Calculated properties

Pb2TiNbO6 (P4/mmm, tetragonal) (on the lattice of Pb2TiVO6) was studied in LDA, where its DOS within ~0.2 eV of E_F equals 0.201 states/eV per atom.
Within PET-OMAD-S (machine-learned potential), Pt6GeSi2 (P-6, hexagonal) is found to have an elastic constant C44 of 75.53 GPa, a Poisson's ratio from the Hill-averaged bulk and shear moduli of 0.402, a longitudinal acoustic velocity (polycrystalline average) of 4.116 km/s, a polycrystalline transverse sound velocity of 1.667 km/s and a Debye temperature derived from elastic moduli of 230.0 K.
Sn2ZrTiO6 (R3m, rhombohedral) was studied in PBEsol+U (remark: doubtful: it includes the strain energy of another functional's geometry), where its relative total energy (Pmm2 phase taken as zero) equals -6.17 meV/atom.
Na2CoGaO4 (P-3m1, trigonal) was studied in PBE, where its m_e* equals 1.86 m_0.
When Sb2Te3 (R-3m) is measured, the highest zone-centre phonon is 165 cm⁻¹ (rhombohedral, Raman spectroscopy). Within PBE+D3(BJ), Sb2Te3 (R-3m, rhombohedral) (remark: without LO-TO splitting) is found to have a highest Γ-point phonon frequency of 167 cm-1.
Within PBEsol, Ge2STe (Pm, monoclinic) (+3% shear strain between [001] and [010]) is found to have a lowest optical phonon frequency at Γ (imaginary shown as negative) of 57.61 cm-1.
Within RPBE, a freestanding sheet of NdLaBr4 is found to have a net spin moment of 0.7 Bohr magnetons per atom.
Within SevenNet-l3i5 (machine-learned potential), ScY2AlO6 (R3, rhombohedral) is found to have an average volume per atom of 12 Å³/atom.
WMo3N4 (P6_3mc, hexagonal) (at 5 GPa) was studied in PBEsol, where its average volume per atom equals 10 Å³/atom.
Within PBEsol, rock-salt ScN (Fm-3m) (-2.4% uniaxial strain along [110], other dimensions held) is found to have a mean NN distance of 2.206 Å, a shortest bond length from N to its first coordination sphere of 2.206 Å and a d_max from N to its first coordination shell of 2.232 Å.
Within r²SCAN, NaNiSnO4 (Pmc2_1, orthorhombic) is found to have a net spin moment of 0.1 Bohr magnetons per atom.
Within AM05, HfSnS4 (Cmmm, orthorhombic) is found to have an average volume per atom of 23 Å³/atom.
Experiment gives SiO2 (α-quartz, P3121) at ambient pressure a band gap of 8.9 eV. Within PBE0@PBE, SiO2 (P3_221, trigonal) (at 9 GPa) is found to have a calculated energy band gap of 8.9 eV.
Within PBEsol, Ga3AlN4 (P-43m) (-0.8% biaxial strain in the (001) plane) (remark: without LO-TO splitting) is found to have a highest Γ-point phonon frequency of 699 cm-1.
CuTaS3 (Pnma, orthorhombic) (+1.2% biaxial strain in the (001) plane) was studied in PBEsol, where its harmonic average of the effective mass of holes over crystal directions equals 1.146 m_0, its strain energy per atom equals 1.870 meV/atom and its direction-averaged in-plane stress σ_ip (positive for tension) equals 1.398 GPa.
Mo3ReS6Se2 (P3m1, trigonal) was studied in r2SCAN+D3(BJ), where its lattice parameter a equals 3.191 Å, its c-axis lattice parameter equals 24.96 Å, its density equals 6.219 g/cm3, its mean NN distance equals 2.419 Å, its shortest bond length from S to its first coordination sphere equals 2.362 Å and its d_max from S to its first coordination shell equals 2.408 Å.
Within SCAN, Zr3TiO6Se2 (Pm, monoclinic) (at 3 GPa) is found to have a m_e* of 2.49 m_0.
Within PET-MAD-S 1.6 (machine-learned potential), In4AlBPAs5 (Cm) is found to have a lowest optical phonon frequency at Γ (imaginary shown as negative) of 39.28 cm-1.
As measured, unstrained Ni3Sn4 (C2/m) has a volume of 17.86 Å³/atom (diffraction). Within PET-MAD-S 1.6 (machine-learned potential), Ni3Sn4 (C2/m, monoclinic) (-1% uniaxial strain along [010]) is found to have an average volume per atom of 18 Å³/atom.
CaSnPbCl6 (P312, trigonal) was studied in HSE03, where its calculated energy band gap equals 3.6 eV.
Mg4VN4 (P-43m, cubic) was studied in LDA, where its DOS within ~0.2 eV of E_F equals 0.368 states/eV per atom, its DOS spin polarization near E_F equals 93.46 % and its maximum spin magnetic moment on a single atom equals 0.897 μ_B.
Within MACE-MPA-0 (machine-learned potential), SrScCuS3 (Cmcm, orthorhombic) is found to have a ΔH_f of -1.6 eV atom⁻¹.
Within optB88-vdW, a freestanding sheet of ZrSSe is found to have a calculated energy band gap of 0.7 eV.
Within PBEsol, Cs2CuF4 (I4/mmm, tetragonal) is found to have an average volume per atom of 18 Å³/atom.
Within PBE, Ag2CuSn (Pm, monoclinic) (-0.8% uniaxial strain along [010]) is found to have an average volume per atom of 18 Å³/atom.
gamma-TaNO was studied in PBEsol, where its ΔH_f equals -2.0 eV atom⁻¹.
As measured, unstrained ZrNiAl (P-62m) has a = 6.915 Å (X-ray diffraction). ZrNiAl (P-62m) (-1.5% biaxial strain in the (0001) plane) was studied in PBEsol, where its lattice parameter a equals 6.712 Å, its c-axis lattice parameter equals 3.581 Å, its density equals 6.308 g/cm3, its mean NN distance equals 2.558 Å, its shortest bond length from Ni to its first coordination sphere equals 2.440 Å and its d_max from Ni to its first coordination shell equals 2.704 Å.
C2Si5 (R3m, rhombohedral) was studied in PBE, where its DOS within ~0.4 eV of E_F equals 0.153 states/eV per atom.
Within PBE, SnSi3C4 (P3m1) (+0.75% biaxial strain in the (0001) plane) is found to have a strain energy per atom of 1.867 meV/atom and a direction-averaged in-plane stress σ_ip (positive for tension) of 3.400 GPa.
Mn3O4 (Fdd2, orthorhombic) (-0.8% uniaxial strain along [001]) was studied in PBEsol (remark: doubtful), where its harmonic average of the effective mass of holes over crystal directions equals 3.616 m_0.
HfMoSi (Pnma) (+6.75% shear strain between [010] and [001]) was studied in PBEsol, where its mean NN distance equals 2.520 Å, its shortest bond length from Hf to its first coordination sphere equals 2.670 Å and its d_max from Hf to its first coordination shell equals 3.149 Å.
Within MACE-MPA-0 (machine-learned potential), Hf4CrN5 (I4/m) is found to have a bulk elastic modulus of 233 GPa.